When cubic TlUF₆ (Fm3̄m, #225) is calculated with DFT-HSE06, the calculated band gap is 4.35 eV.
When rhombohedral Er₂SnI₂ (R3̄m, #166) is calculated with r2SCAN+rVV10 (remark: 4f moments left out), the net moment is 0.00 μB/atom.
We ran RPBE on the (001) surface of TaAs (I41md) (remark: on the Ta side of (001), next to Ta, at a higher saddle than the lowest, with the bond at 1.37 Å) and found that its transition-state energy for splitting CO2 in RPBE is -1.85 eV.
We ran DFT-r2SCAN on tetragonal Sm₂Pd₂In (P4/mbm, #127) and found that its energy of formation is -0.91 eV/atom.
We ran DFT-r2SCAN on the monoclinic Sr₃Zn₃Ga(201̄) surface (C2/m, #12) and found that its work function is 2.34 eV.
We ran DFT-HSE06 on cubic Sc₃AsTe₃ (I4₁32, #214) and found that its calculated band gap is 0.00 eV.
We ran r2SCAN+rVV10 on the rhombohedral La₂InTe(101̄1) surface (R3̄m, #166) and found that its surface energy is 0.91 J/m2.
We ran DFT-r2SCAN on the hexagonal YPd₂Al(101̄3) surface (P6₃/mmc, #194) and found that its work function is 3.74 eV.
We ran DFT-r2SCAN on monoclinic Ni₃RhGe₄ (Pm, #6) and found that its volume is 13.8 Å³/atom.
We ran r2SCAN+rVV10 on stannite CuZn2GaSe4 (I-42m) and found that its net moment is 0.00 μB/atom.
When the tetragonal Sr₃SnCl₈(110) surface (I4/mmm, #139) is calculated with DFT-r2SCAN, the surface energy is 0.29 J/m2.
When orthorhombic BaAg₂SiS₄ (I222, #23) is calculated with DFT-r2SCAN, the shear modulus is 18 GPa and the Young's modulus is 49 GPa.
When Hf2Ge (I4/mcm) is calculated with r2SCAN+rVV10, the net moment is 0.00 μB/atom.
When S-phase MgCuAl₂ is calculated with DFT-r2SCAN, the energy of formation is -0.19 eV/atom. In experiments on it, the formation enthalpy is -63.22 kJ/mol.
We ran DFT-r2SCAN on CeRh3B (Pm-3m) and found that its volume is 14.9 Å³/atom. When it is measured, the volume is 14.56 Å³/atom (diffraction).
When the orthorhombic Pd₆Se(101) surface (Pnma, #62) is calculated with r2SCAN+rVV10, the work function is 4.96 eV.
When triclinic Sc₇V₉O₂₄ (P1, #1) (element: V) is calculated with PBEsol+U+V (U and V by linear response), the largest moment of an atom by PBEsol+U+V is 1.58 μB.
When MnNi6Zn (P4/mmm) is calculated with DFT-r2SCAN, the bulk modulus is 192 GPa.
When the hexagonal Nb₅Si₃N(0001) surface (P6₃/mcm, #193) is calculated with DFT-r2SCAN, the surface energy is 2.33 J/m2.
When the C_N defect in rhombohedral MgB₉N (R3̄m, #166) is calculated with the study of a defect (r2SCAN, against HSE06's band edges), the defect's formation energy in mid-gap, under the growth that favours it is 0.22 eV.
When the orthorhombic Zr₂PtSi₂(121) surface (Immm, #71) is calculated with RPBE, the adsorption energy of whole H2 in RPBE is -0.18 eV.
When tetragonal BaLa₂ZnO₅ (I4/mcm, #140) is calculated with G₀W₀@r2SCAN, the calculated excess of the least direct gap over the band gap by G0W0, before the exciton is 0.25 eV.
When tetragonal Zn₂SnGeAs₄ (I4̄, #82) is calculated with r2SCAN+rVV10, the energy of formation is -0.23 eV/atom.
We ran DFT-HSE06 on tetragonal K₃VO₄ (I4̄2m, #121) and found that its energy of formation is -2.17 eV/atom.
When Ba2HfTiO6 (Fm-3m) (no spin) is calculated with r2SCANh, the calculated band gap is 3.77 eV. Experimentally, BaHf0.5Ti0.5O3 (alloy, amorphous) has an optical gap of 4.6 eV (film, direct allowed transition fit, spectroscopic ellipsometry).
When orthorhombic LaYO₃ (Ibca, #73) is calculated with DFT-HSE06, the static permittivity is 15.8. When LaYO3 (Pnma) is measured, the static permittivity is 29 (film, La2O3 and Y2O3 combined 1:1).
When MoS2 (P63/mmc) is calculated with DFT-r2SCAN, the net moment is 0.00 μB/atom.
We ran r2SCAN+rVV10 on tetragonal Ag₂MgBr₄ (I4̄2m, #121) and found that its net moment is 0.00 μB/atom.
When interstitial N in BiNbO4 (P-1) is calculated with the study of a defect (r2SCAN, against HSE06's band edges), the defect's formation energy in mid-gap, under the growth that favours it is 4.50 eV and the interstitial's formation energy in mid-gap, from its element is 3.47 eV.
When tetragonal CuIn₃P₂Te₂ (P4̄m2, #115) is calculated with r2SCAN with spin-orbit coupling, the spin splitting at the valence edge in r2SCAN is 0.000 meV, the linear coefficient of the valence edge's spin splitting in r2SCAN is 0.20 eV Å, the share of Rashba's pattern in the valence edge's spins in r2SCAN is 0.00 %, the spin splitting at the conduction edge in r2SCAN is 0.000 meV and the linear coefficient of the conduction edge's spin splitting in r2SCAN is 0.05 eV Å.
When rhombohedral Gd₃YO₆ (R3̄, #148) is calculated with HSE06, on the structure from r2SCAN, the electronic permittivity is 3.68.
We ran a fit to the RPA's screening (on r2SCAN's bands) on orthorhombic BaYAgSe₃ (Cmcm, #63) and found that its inverse range of the screening is 1.26 Å⁻¹.